Simulation summary

IrCuAl2 (No. 123); r2SCAN meta-GGA; lowest q = 0 optical phonon frequency ν_opt (minus sign if imaginary) 123.6 cm⁻¹; phonon-limited in-plane resistivity ρab at 300 K 11.28 μΩ cm; phonon-induced electrical resistivity in the c direction at 300 K 9.434 μΩ cm; conduction-electron mean free path at 300 K 18.97 nm
β-LiAl; GGA-PBEsol (remark: doubtful: the k-mesh, or the interpolation on it, may be too coarse); bulk resistivity at room temperature 34.8 μΩ cm; vs measured: resistivity 27 μΩ cm (295 K)
theta-TaN (P-6m2); GGA-PBEsol; lattice parameter a 2.924 Å; c-axis lattice parameter 2.871 Å; calculated density 15.23 g/cm^3; average nearest-neighbor distance 2.216 Å; vs measured: a = 2.936, c = 2.885 Å (B_h); TaN (phase not stated): density 13800 kg/m³
NaAlGe (No. 129); WC; electronic density of states near the Fermi level (within about 0.2 eV) 0.145 states/eV per atom
MoGeSi (No. 129); r2SCAN meta-GGA; lowest q = 0 optical phonon frequency ν_opt (minus sign if imaginary) 155.0 cm⁻¹
zinc blende BP (No. 216), at 2 GPa; GGA-PBE; average electron effective mass 0.31 mₑ; vs measured: BP (zincblende, F-43m) at ambient pressure: electron mass 0.67 m_e (300 K)
IrCu (No. 123); GGA-PBE; mean atomic volume 13.4 Å3/atom
ordered AlAs0.75P0.25 (No. 215); PET-OMat-S+D3(BJ) (machine-learned potential); isotropic shear modulus μ (Hill approximation) 41.00 GPa; polycrystalline Young's modulus (Hill) 104.3 GPa; highest phonon frequency at q = 0 for the cell used in the calculation 403.6 cm⁻¹; formation energy referenced to the F-43m phases of AlP and AlAs 4.307 meV per atom; Poisson's ratio (Hill) 0.272; empirically predicted hardness HV 6.191 GPa